trigonal S4Sn3Te2 (space group P-3m1, #164) by rVV10 => heat of formation -0.29 eV/atom
orthorhombic dititanium nitride (space group Pmmn, #59) by DFT-HSE06 => heat of formation -1.32 eV/atom; vs experimental value: Ti2N (P42/mnm): formation enthalpy = -397.4 kJ/mol (handbook value quoted as experimental)
quartz (silica) (space group P3221, #154) by DFT-r2SCAN => heat of formation -3.02 eV/atom; vs experimental value: formation enthalpy = -910.7 kJ/mol (alpha quartz, single crystal, 298.15 K)
tetragonal AuInSn2 (space group P4mm, #99) by MACE-MPA-0 (machine-learned potential) => heat of formation -0.05 eV/atom
trigonal Sc2CH2 (space group P-3m1, #164) by RPA@r2SCAN => heat of formation -0.71 eV/atom
hexagonal B6Hf2Zr (space group P6/mmm, #191) by PET-OMAD-S (machine-learned potential) => heat of formation -1.06 eV/atom
hexagonal NRe2 (space group P63/mmc, #194) by DFT-HSE06 => heat of formation -0.01 eV/atom; vs experimental value: NRe2 (phase not stated): formation enthalpy = 1 kcal/mol (298 K)
orthorhombic NbSi6TaW (space group Fmm2, #42) by DFT-r2SCAN => heat of formation -0.37 eV/atom
orthorhombic AgAlZn2 (space group Pmmn, #59) by DFT-r2SCAN => heat of formation 0.00 eV/atom
Bi2O3 (space group R-3c) by DFT-HSE06 => heat of formation -1.05 eV/atom; vs experimental value: Bi2O3 (P21/c): formation enthalpy = -577 kJ/mol (298 K)
PbCdSn2Se4 (space group Pmmm) by DFT (LDA) => heat of formation -0.43 eV/atom
trigonal PtSe6SnTi (space group P3m1, #156) by rVV10 => heat of formation -0.55 eV/atom